Calculated properties

Q: What does r2SCAN give for SnZnO2 [R-3m]?
A: The calculated density is 7.189 g cm⁻³, the average nearest-neighbor distance is 2.283 Å, the unit-cell parameter a is 3.178 Å, the lattice constant c is 34.23 Å and the mean distance d$_{avg}$ of the 6 nearest atoms from the Sn site is 2.496 Å.

Q: What does SevenNet-0 (machine-learned potential) give for La1 Na1 O6 Zr2 [I$\bar{4}$2m, #121] (+3% biaxial strain in the (001) plane)?
A: The energy relative to the unstrained structure is 19.14 meV atom⁻¹ and the mean in-plane stress (negative in compression) is 7.030 GPa.

Task: estimate the PBE result for Ca1 Fe1 Nb1 O6 Pb1 [F$\bar{4}$3m, #216].
Answer: volume per atom 13 Å3/atom

Task: estimate the SevenNet-l3i5 (machine-learned potential) result for Fe2 Mn1 Ni5 Pd4 [Pmm2, #25].
Answer: volume per atom 13 Å3/atom

Q: What does PBE give for Ge2 Si1 Sn1 [P$\bar{4}$m2, #115] (+3.6% uniaxial strain along [001], other dimensions held)?
A: The lowest zone-center optical phonon frequency (negative if imaginary) is 51.19 cm⁻¹.

Task: estimate the PET-OMat-S (machine-learned potential) result for Ag3 Cu3 Sn2 [Pmm2, #25].
Answer: E$_{form}$ 0.1 eV per atom

Task: estimate the r2SCAN+rVV10 result for Ni1 Pd1 Si2 [P2$_{1}$, #4] (at 12 GPa).
Answer: computed VBM–CBM gap 0.0 eV

Q: What does r2SCAN give for Co1 Cu1 [Cmmm, #65] (at 5 GPa)?
A: The net magnetization is 0.9 μB/atom.

Task: estimate the PBEsol result for Sr2LaTaN4 [C2/m].
Answer: volume per atom 15 Å3/atom

Task: estimate the r2SCAN result for a 2D sheet of Ge1 Sn1 Te2 (remark: doubtful).
Answer: ionization energy 4.2 eV

Task: estimate the PBE result for Mg2CdZnO4 [Pm].
Answer: computed minimum direct band gap 1.206 eV

Q: What does PBEsol give for H4 Li2 Ni1 [I4/mmm, #139] (on the lattice of Li2PdH4)?
A: The bulk elastic modulus is 21 GPa.

Task: estimate the MACE-MPA-0 (machine-learned potential) result for Ca1 O6 Zn5 [Cm, #8].
Answer: lowest zone-center optical phonon frequency (negative if imaginary) 74.93 cm⁻¹

Task: estimate the LDA+SOC result for Zintl phase sodium thallide.
Answer: DOS within ~0.2 eV of E$_{F}$ 0.303 states/eV per atom and average band velocity magnitude at E$_{F}$ 5.336 10⁵ m/s

Q: What does PBEsol give for Eu1 Nb2 O6 [P4/mmm, #123] (-1% uniaxial strain along [001])?
A: The highest spin moment of any atom is 6.414 μ_B, the energy relative to the unstrained structure is 1.648 meV atom⁻¹ and the σ (uniaxial, tension positive) is -3.741 GPa.

Task: estimate the WC result for AlNbP2Cl2 [P2/m] (remark: doubtful).
Answer: DOS within ~0.2 eV of E$_{F}$ 0.539 states/eV per atom

Task: estimate the PBE+D3(BJ) result for half-Heusler LuAuSn (+1.6% uniaxial strain along [001], other dimensions held).
Answer: DOS within ~0.2 eV of E$_{F}$ 0.081 states/eV per atom

Task: estimate the AM05 result for C2 Si1 Ti1 [R3m, #160] (remark: doubtful).
Answer: electron effective mass 0.78 m_e

Task: estimate the PBEsol result for Hf1 N6 Ti4 Zr1 [C2, #5].
Answer: volume per atom 10 Å3/atom

Task: estimate the HSE03 result for lead zirconate titanate 50/50 [Pmm2, #25] (-0.5% biaxial strain in the (001) plane).
Answer: computed VBM–CBM gap 3.4 eV

Task: estimate the r2SCAN result for a sheet of WReSe4 (on the lattice of WReS4).
Answer: DOS within ~0.2 eV of E$_{F}$ 0.421 states/eV per atom

Q: What does LDA give for quartz-type germanium(IV) oxide (+1.2% biaxial strain in the (0001) plane)?
A: The lattice strain perpendicular to the (0001) planes is -0.527 %.

Task: estimate the HSE06@PBE result for a sheet of InTe.
Answer: computed minimum direct band gap 2.343 eV

Q: What does PBE+D3(BJ) give for Al3GaO6 [Cm] (-4.5% biaxial strain in the (010) plane, other dimensions held) (remark: doubtful)?
A: The harmonic average of the effective mass of holes over crystal directions is 3.145 m_e.

Q: What does MACE-MPA-0 (machine-learned potential) give for CuCo3PtNi3 [P-4m2]?
A: The lowest zone-center optical phonon frequency (negative if imaginary) is 117.6 cm⁻¹.

Q: What does PBEsol give for Ag1 Cu7 O4 [P2/m, #10] (-0.75% biaxial strain in the (010) plane)?
A: The unit-cell parameter a is 4.262 Å, the b is 5.808 Å, the lattice constant c is 6.439 Å, the calculated density is 6.510 g cm⁻³, the average nearest-neighbor distance is 1.853 Å and the shortest Cu nearest-neighbour distance is 1.825 Å.

Q: What does SevenNet-l3i5+D3(BJ) (machine-learned potential) give for Pb2HfTiO6 [P4mm]?
A: The E$_{form}$ is -2.5 eV per atom.

Q: What does PBE give for PtCo7Si4 [Pmm2]?
A: The DOS within ~0.4 eV of E$_{F}$ is 0.949 states/eV per atom, the spin polarization near E$_{F}$ is -11.66 % and the highest spin moment of any atom is 0.406 μ_B.

Q: What does PBE give for LiTaO3 [Amm2]?
A: The computed minimum direct band gap is 3.619 eV.
As measured, LiTaO3 (R3c) has a smallest direct gap of 4.9 eV (298 K).

Task: estimate the PBE result for beta-CoGa.
Answer: volume per atom 12 Å3/atom
In the lab, CoGa (Pm-3m) shows a volume of 11.98 Å³/atom (diffraction).

Task: estimate the PET-OMat-S (machine-learned potential) result for hexagonal cadmium(II) telluride (+3% biaxial strain in the (0001) plane) (remark: without LO-TO splitting).
Answer: highest phonon wavenumber at q = 0 (without LO–TO splitting) 131 cm⁻¹
In the lab, unstrained CdTe (F-43m) shows a highest zone-centre phonon of 141 cm⁻¹ (Raman scattering).

Task: estimate the PBEsol result for CaCd2P2 [P-3m1] (+1% biaxial strain in the (0001) plane).
Answer: lattice strain perpendicular to the (0001) planes -0.689 %